DFT (PBE) predicts that B on the C site (next to 6 Nb) in HfNbAlC (hafnium niobium aluminum carbide) (P-3m1) (1-in-8 replacement) has a cell length a of 3.200 Å, a cell parameter along the c axis of 14.19 Å, an average of the 6 shortest interatomic distances from the doping site of 2.239 Å and a relative change in volume per atom of 0.565 %. r2SCAN meta-GGA gives Zr on the Hf site (site 1 of 2) in Hf2TiIrSi4 (hafnium titanium iridium silicide) (Pm) (doped with 25% zirconium) a cell length a of 5.032 Å, a b-axis length of 3.781 Å, a cell parameter along the c axis of 6.598 Å, an average of the 7 shortest interatomic distances from the doping site of 2.667 Å and a relative change in volume per atom of 0.553 %. DFT (PBE) gives In2GaAlP4 (indium gallium aluminum phosphide) (R3m) a cell length a of 4.051 Å and a cell parameter along the c axis of 39.79 Å. PBE+D3(BJ) predicts that Te on the S site (next to 3 Mo) in WMoS2Se2 (P3m1) (1-in-8 replacement) has a cell length a of 3.231 Å, a cell parameter along the c axis of 12.66 Å, an average of the 3 shortest interatomic distances from the doping site of 2.695 Å and a relative change in volume per atom of 2.889 %. DFT (PBE) gives Na substituting for Mg in MgAl2O4 (I41/amd) (1 in 4) a cell length a of 5.816 Å, a cell parameter along the c axis of 8.233 Å, an average of the 4 shortest interatomic distances from the doping site of 2.102 Å and a relative change in volume per atom of 2.291 %. DFT (PBEsol) gives Ge9Si11P (Cm) (intermediate defect pair) a cell length a of 6.774 Å, a b-axis length of 11.74 Å, a cell parameter along the c axis of 22.21 Å and a shortest P–P distance of 3.739 Å. DFT (PBEsol) predicts that ordered ZnSe0.75Te0.25 (Amm2) has a cell length a of 4.070 Å, a b-axis length of 8.135 Å, a cell parameter along the c axis of 11.49 Å, a density ρ of 5.467 g/cm³, a nearest-neighbor distance averaged over all atoms of 2.464 Å and an avg. distance from Se to its 4 NNs of 2.464 Å. r2SCAN meta-GGA gives K2CaC2O6 (R-3m) a cell length a of 5.395 Å and a cell parameter along the c axis of 17.97 Å. Measurements on it find a = 5.38, c = 18.12 Å (bütschliite). DFT-LDA predicts that Ni substituting for Cu in theta-CuGa2 (P4/mmm) (1 in 8) has a cell length a of 2.773 Å, a cell parameter along the c axis of 5.670 Å, an average of the 12 shortest interatomic distances from the doping site of 2.592 Å and a relative change in volume per atom of -0.960 %. DFT (PBEsol) predicts that Co5Pt (P2/m) has a cell length a of 4.347 Å, a b-axis length of 2.555 Å, a cell parameter along the c axis of 6.127 Å, a density ρ of 11.95 g/cm³, a nearest-neighbor distance averaged over all atoms of 2.455 Å and a cell angle beta (conventional cell) of 90.64 degrees. PBE+D3(BJ) gives P on the S site (next to 1 Nb and 2 Zr) in HfZrNbS6 (hafnium zirconium niobium sulfide) (Cm) (doped with 16.7% phosphorus) a cell length a of 12.82 Å, a b-axis length of 3.519 Å, a cell parameter along the c axis of 8.311 Å, an average of the 3 shortest interatomic distances from the doping site of 2.522 Å and a relative change in volume per atom of -0.395 %. DFT (PBEsol) gives zinc-blende AlP (F-43m) a cell length a of 5.477 Å, a density ρ of 2.343 g/cm³, a nearest-neighbor distance averaged over all atoms of 2.372 Å and an avg. distance from P to its 4 NNs of 2.372 Å. Experiment gives it a = 5.463 Å (synthesised from stoichiometric elements, X-ray diffraction) and a density of 2.4 g/cm³ (cubic, 300 K). DFT (PBEsol) gives La on the Ba site in Ba2LiInO4 (barium lithium indium oxide) (P4/mmm) (doped with 12.5% lanthanum) a cell length a of 4.170 Å, a cell parameter along the c axis of 8.108 Å, an average of the 8 shortest interatomic distances from the doping site of 2.621 Å and a relative change in volume per atom of -0.556 %. PBE+D3(BJ) gives Te on the Br site in CdI2-type magnesium bromide (P-3m1) (biaxial ε∥ = -0.5% on (0001), doping level 1/18) a cell length a of 3.795 Å, a cell parameter along the c axis of 6.398 Å, an average of the 3 shortest interatomic distances from the doping site of 2.885 Å and a relative change in volume per atom of 1.774 %. DFT (PBE) gives Zn on the B site in B2Te5 (I4/m) (doped with 6.25% zinc) a cell length a of 7.945 Å, a cell parameter along the c axis of 6.222 Å, an average of the 4 shortest interatomic distances from the doping site of 2.623 Å and a relative change in volume per atom of 0.032 %. DFT-LDA gives Al on the Sn site in SnSi2CGe2 (P3m1) (1-in-4 replacement) a cell length a of 3.716 Å, a cell parameter along the c axis of 9.300 Å, an average of the 3 shortest interatomic distances from the doping site of 2.136 Å and a relative change in volume per atom of -2.296 %. DFT (PBEsol) predicts that the Rh-Ni-Al compound RhNiAl2 (P4/mmm) has a cell length a of 2.930 Å and a cell parameter along the c axis of 5.811 Å. DFT (PBE) gives Sr2HfTiO6 (I4/m) a cell length a of 5.670 Å, a cell parameter along the c axis of 8.121 Å, a density ρ of 6.329 g/cm³, a nearest-neighbor distance averaged over all atoms of 2.123 Å and an avg. distance from Sr to its 12 NNs of 2.854 Å. DFT (PBE) predicts that Zn on the Al site in In2AlP2As (P3m1) (at a (0001) biaxial strain of +1.5% (ordered structure's axes), site fraction 1/4) has a cell length a of 4.224 Å, a cell parameter along the c axis of 10.04 Å, an average of the 4 shortest interatomic distances from the doping site of 2.496 Å and a relative change in volume per atom of -0.334 %. r2SCAN meta-GGA gives In2O3 (Pbcn) a cell length a of 7.975 Å, a b-axis length of 5.516 Å, a cell parameter along the c axis of 5.611 Å, a density ρ of 7.471 g/cm³, a nearest-neighbor distance averaged over all atoms of 2.142 Å and an avg. distance from In to its 6 NNs of 2.197 Å. Experimentally, it has a = 7.929, b = 5.482, c = 5.59 Å (powder, on the paper's own axes). Experimentally, In2O3 (bcc, Ia-3) has a density of 7.18 g/cm³. DFT (PBEsol) predicts that C15 HfZn2 (Fd-3m) has a cell length a of 7.236 Å. Experiment gives it a = 7.32 Å (diffraction). r2SCAN meta-GGA predicts that Pb on the Na site in NaIO2F2 (Cmcm) (1-in-4 replacement) has a cell length a of 7.301 Å, a b-axis length of 7.377 Å, a cell parameter along the c axis of 7.311 Å, an average of the 6 shortest interatomic distances from the doping site of 2.437 Å and a relative change in volume per atom of 7.181 %. DFT (PBEsol) gives Ti on the Mo site in Mo-Ag compound MoAg (P21/m) (1-in-16 replacement) a cell length a of 2.690 Å, a b-axis length of 4.100 Å, a cell parameter along the c axis of 5.812 Å, an average of the 12 shortest interatomic distances from the doping site of 2.839 Å and a relative change in volume per atom of -0.082 %. r2SCAN meta-GGA predicts that ThPd2H2 (thorium palladium hydride) (P6/mmm) has a cell length a of 4.651 Å, a cell parameter along the c axis of 3.622 Å, a density ρ of 10.94 g/cm³, a nearest-neighbor distance averaged over all atoms of 1.986 Å and a shortest nearest-neighbor distance of 1.811 Å. DFT (PBE) gives ScTaN2 (scandium tantalum nitride) (P63/mmc) a cell length a of 3.076 Å and a cell parameter along the c axis of 10.63 Å. In the lab, ScTaN2 (P63/mmc) shows a = 3.053, c = 10.569 Å (ScMN2-type (inverse MAX phase), powder X-ray diffraction). r2SCAN meta-GGA predicts that C substituting for N (next to 2 Hf and 4 Zr) in HfZrN2 (C2/m) (6.25% C) has a cell length a of 10.67 Å, a b-axis length of 3.216 Å, a cell parameter along the c axis of 5.612 Å, an average of the 6 shortest interatomic distances from the doping site of 2.260 Å and a relative change in volume per atom of 0.557 %. r2SCAN meta-GGA gives Zn8S5Se3 (P3m1) a cell length a of 3.881 Å and a cell parameter along the c axis of 25.44 Å. DFT (PBE) predicts that ordered SnS1.5Se0.5 (Imm2) has a cell length a of 7.504 Å, a b-axis length of 7.618 Å and a cell parameter along the c axis of 10.65 Å. PBE+D3(BJ) predicts that As on the Se site (site 1 of 3) in ordered MoSe1.5Te0.5 (P3m1) (biaxial ε∥ = -3% on (0001), doping level 1/12) has a cell length a of 3.231 Å, a cell parameter along the c axis of 12.90 Å, an average of the 3 shortest interatomic distances from the doping site of 2.528 Å and a relative change in volume per atom of -1.753 %. DFT (PBEsol) predicts that CdSiCTe (P3m1) has a cell length a of 3.859 Å and a cell parameter along the c axis of 6.761 Å. DFT (PBEsol) predicts that O on the N site (site 3 of 6) in ordered In0.5Ga0.5N (P3m1) (1-in-18 replacement) has a cell length a of 3.364 Å, a cell parameter along the c axis of 16.55 Å, an average of the 4 shortest interatomic distances from the doping site of 2.151 Å and a relative change in volume per atom of 0.910 %. r2SCAN meta-GGA predicts that Sn on the Sb site (next to 1 B) in In3B2AlSb6 (P2) (1-in-12 replacement) has a cell length a of 5.935 Å, a b-axis length of 6.262 Å, a cell parameter along the c axis of 9.419 Å, a mean dopant–nearest-neighbour distance of 2.324 Å and a relative change in volume per atom of -0.233 %.